Formula & Space group & System & Theory & Calculated smallest direct gap [eV] & experiment \\
\hline
GeBi$_2$Te$_4$ & R-3m & free-standing 2D crystal, 2 layers & HSE06 hybrid DFT & 1.001 & bulk GeBi2Te4 (R-3m): band gap 0.18 eV \\
α-GeTe & R3m & (11-20) surface plane, 10.4 Å film & HSE06@PBE & 0.951 & - \\
ZrTiS4 & P21/m & (010) surface, 3.7 Å film & GGA-PBE & 1.476 & - \\
BaCaF$_4$ & R-3m & - & HSE06@PBE & 8.605 & - \\
SnGeSeTe & R3m & (11-20) surface, 4.2 Å film & GGA-PBE & 1.081 & - \\
rock-salt RbF & Fm-3m & (0 0 1) surface plane, 17.2 Å film & r2SCAN meta-GGA & 5.660 & bulk RbF (NaCl structure, Fm-3m): band gap 10.3 eV \\
SiH & P-3m1 & free-standing 2D crystal, 3 layers & r2SCAN meta-GGA & 2.479 & - \\
ScGaN2 & P3m1 & (11-20) surface, 10.1 Å film & HSE06 hybrid DFT & 2.938 & - \\
Pb$_2$STe & C2/m & (0 1 0) surface plane, 17.6 Å film & HSE06@PBE & 1.185 & - \\
HfSnS$_4$ & Imma & (1 1 0) surface plane, 5.1 Å film & HSE06@PBE & 2.210 & - \\
Ge$_5$SiP$_6$ & Cm & - & PBE+D3 & 0.473 & - \\
YSc$_2$InN$_4$ & I-4m2 & - & HSE06 hybrid DFT & 1.825 & - \\
WMoS2Se2 & Pm & sheet, 1 layer & r2SCAN meta-GGA & 1.781 & WMoS2Se2 (alloy, P63/mmc): optical gap 1.74 eV (nanostructure, UV-Vis absorbance) \\
wurtzite ZnO & - & (10-10) surface plane, 14.2 Å film & GGA-PBEsol & 1.012 & bulk ZnO (P63mc): band gap 3.2 eV (300 K) \\
2H-MoTe2 & P63/mmc & - & GLLB-SC & 1.373 & smallest direct gap 1.06 eV (roughly, as the A exciton's energy, at an unstated temperature, by spectroscopic ellipsometry, on exfoliated multilayer flakes) \\
Ga2Al3P3As2 & Cm & - & GGA-PBEsol & 1.660 & - \\